Calculations on YbMg5Pd in Cmcm with GGA-PBEsol yield a cell volume per atom of 21.9 Å³ per atom. With r2SCAN+rVV10, we obtain for Ba₄Al₄Ge₃Si in P6̄m2, No. 187 a calculated E_gap of 0.00 eV. With r2SCAN+rVV10, we obtain for Co₂AlRh₃Se₂S₆ in R3̄m, No. 166 a maximum local magnetic moment of 2.18 μ_B, a saturation magnetic polarisation J_s of 0.00 T and a FM stabilisation energy against the most favourable competing order of -61 meV per magnetic atom. Calculations on Cs₂CeO₃ in Cmc2₁, No. 36 with r²SCAN yield a frequency of the most intense infrared-active mode of 250 cm^-1, an I_IR of the most intense line of 1523 km/mol per formula unit, a volume-normalised total infrared band strength of 30.49 km/mol per Å³, a relative contribution of the strongest band to the total infrared intensity of 35 % and an ω_max(Γ) without LO-TO splitting of 592 cm^-1. Calculations on SnTaS₂ in P6̄m2, No. 187 with r²SCAN yield an E_f of -0.94 eV atom⁻¹. With r²SCAN, we obtain for RaTcO₃ in Pm3̄m, No. 221 a cell volume per atom of 13.6 Å³ per atom. Calculations on IrAsSe in Pca2₁, No. 29 (treated as non-magnetic) with r2SCAN+rVV10 yield a K_0 of 173 GPa. Calculations on AuBe₂ in Fd3̄m, No. 227 (wavelength: 633, thickness: 10) with r²SCAN yield a CIELAB b* of 3, a C* of 6, a flat-surface absorptance averaged over the solar spectrum of 41 %, a T_vis (daylight, 10 nm thick film) of 38 %, a spectral bandwidth of optical hyperbolicity of 0.00 eV and a difference in %R between polarizations (λ = 633 nm) of 0 points. Calculations on Bi3SbS6 in P21 with r2SCAN+rVV10 yield a net magnetization of 0.00 Bohr magnetons per atom. With r²SCAN, we obtain for half-Heusler TiCoSb a κ_lat along the a axis at room temperature from the phonon Boltzmann equation in r2SCAN of 24.97 W/mK, a lattice thermal conductivity along the b axis at room temperature (BTE, r2SCAN) of 24.97 W/mK, a c-axis κ_lat at room temperature from first-principles Boltzmann transport (r²SCAN) of 24.97 W/mK, a r2SCAN BTE mean free path Λ_50 at 50% thermal conductivity accumulation at room temperature of 88.6 nm, an average LTC at room temperature excluding isotope scattering, from r2SCAN Boltzmann transport calculations of 25.54 W/mK and a four-phonon contribution to the total scattering rate of heat-carrying phonons at room temperature (BTE, r2SCAN) of 3.0 %. As measured, it has a thermal conductivity of 19 W/(m K) (polycrystal, 295 K). With GGA-PBEsol, we obtain for Y₅Sn₂Te₅ in I4/mmm, No. 139 an E_f of -1.24 eV atom⁻¹. With Ziman's formula (on r2SCAN's electron-phonon coupling, with PBEsol's spin-orbit correction), we obtain for D022 HfAl₃ in I4/mmm, No. 139 (spin-orbit: if heavy) a temperature coefficient of the phonon-limited resistivity at room temperature (r2SCAN, with any spin-orbit correction) of 0.393 % per K. With derived from displacements and Berry phases for the dielectric response (r2SCAN+U), we obtain for NiV₂O₆ in C2/m, No. 12 a lowest polar phonon frequency of 137 cm^-1. With r2SCAN+U, we obtain for Mg₂Ni₃O₈ in P6₃mc, No. 186 a cell volume per atom of 9.7 Å³ per atom. With G0W0@r2SCAN, we obtain for BaGa3AlThN6 in P1 (start: r²SCAN) a minimum direct G0W0 band gap (r2SCAN starting point) of 3.70 eV and a minimum direct gap minus fundamental gap from G0W0 on top of r2SCAN of 0.09 eV. With r²SCAN, we obtain for the (1 1 2) facet of Ta₃V₅N₁₀ in Cmcm, No. 63 a workfunction of 4.22 eV. Calculations on the (0 1 1) facet of Au₈Si₃ in Ibam, No. 72 with r²SCAN (remark: perhaps lowered by a distortion) yield an E_surf of 0.25 J m-2. Calculations on ScW2B6 in R-3m with r²SCAN yield a ρ of 9.80 g cm⁻³, a decomposition energy (negative if stable) of 108 meV per atom, a cohesive energy of 6.85 eV atom⁻¹ and a density of states at the Fermi energy of 0.28 per eV per atom. With r2SCAN+rVV10, we obtain for CsSbAs in Fmmm a net magnetization of 0.00 Bohr magnetons per atom. With r²SCAN, we obtain for Heusler Co2HfSn in Fm-3m an E_f of -0.39 eV atom⁻¹. Calculations on CsCl-type FeSi with anisotropic Eliashberg theory in r2SCAN yield an anisotropic Eliashberg T_c (r2SCAN, with any spin-orbit correction) of 0.0 K. With r2SCAN, from the optical spectrum, we obtain for Be12AlB6 in C2/m a free-carrier plasma energy of 5.94 eV. With at 0 K, the Pockels tensor, we obtain for BN in P63/mmc a largest clamped electro-optic coefficient of 0.00 pm/V, a constant-strain n³r normalised by the permittivity along the field for the most favourable direction of 0.00 pm/V and a maximum clamped electro-optic figure of merit n³r of 0.00 pm/V. Calculations on In2Si2O7 in P41212 with r²SCAN yield a decomposition energy (negative if stable) of 53 meV per atom. With r²SCAN, we obtain for LiCoO2 in Fd-3m a cell volume per atom of 7.9 Å³ per atom. As measured, LiCoO2 (R-3m) has a volume of 8.04 Å³/atom (298 K, diffraction). With r²SCAN, we obtain for Ni3GeSi5 in P3m1 a spectral bandwidth of optical hyperbolicity of 0.00 eV, a C* of 10, a L* colour parameter of 74, a CIELAB a* of -3, a CIELAB b* of -10 and a minimum plasma energy over polarizations of 5.15 eV. Calculations on the (3 0 1) facet of PtSnO₄ in I4₁md, No. 109 with r²SCAN (remark: may be polar) yield an E_surf of 1.84 J m-2. Calculations on Ag4Mn3O8 in P41212 (temperature: 300) with GGA-PBEsol yield a τ_4ph⁻¹/τ_tot⁻¹ of heat-carrying modes (300 K, BTE, PBEsol) of 11.4 % and a phonon mean free path at 50% cumulative lattice thermal conductivity at room temperature (BTE, PBEsol) of 1.2 nm. Calculations on GaVO₄ in Cmcm, No. 63 with r²SCAN yield a ρ of 4.46 g cm⁻³, a decomposition energy (negative if stable) of -15 meV per atom and a cohesive energy of 5.48 eV atom⁻¹. Calculations on CdAu2SnS4 in P2/c with r2SCAN, harmonic yield a frequency of the lowest-lying optic mode at the Brillouin-zone centre (r²SCAN, imaginary taken as negative) of 27 cm^-1, a maximum Γ-point phonon frequency ω_max (r²SCAN, no non-analytic term correction) of 410 cm^-1, a DFT (r2SCAN) frequency of the lowest-lying period-doubling lattice mode (imaginary taken as negative) of 16 cm^-1, a max. imag. phonon freq. (r2SCAN, listed as negative, 0 if none) of 0 cm^-1, a phonon cutoff frequency from r2SCAN of 410 cm^-1 and an avg. phonon freq. (DFT, r2SCAN) of 181 cm^-1. With r²SCAN, we obtain for SrS₂O₆ in R3̄m, No. 166 a ρ of 3.31 g cm⁻³, a decomposition energy (negative if stable) of 162 meV per atom and a cohesive energy of 4.53 eV atom⁻¹. With r²SCAN, we obtain for NaCaPbInSe₄ in Imma, No. 74 an ion-clamped dielectric constant of 11.23, a wavenumber of the softest optical phonon of 15 cm^-1, a maximum phonon frequency ω_max at Γ (with NAC) of 234 cm^-1, a highest principal index of refraction of 3.51 and a mean Born dynamical charge on In of 5.64 e.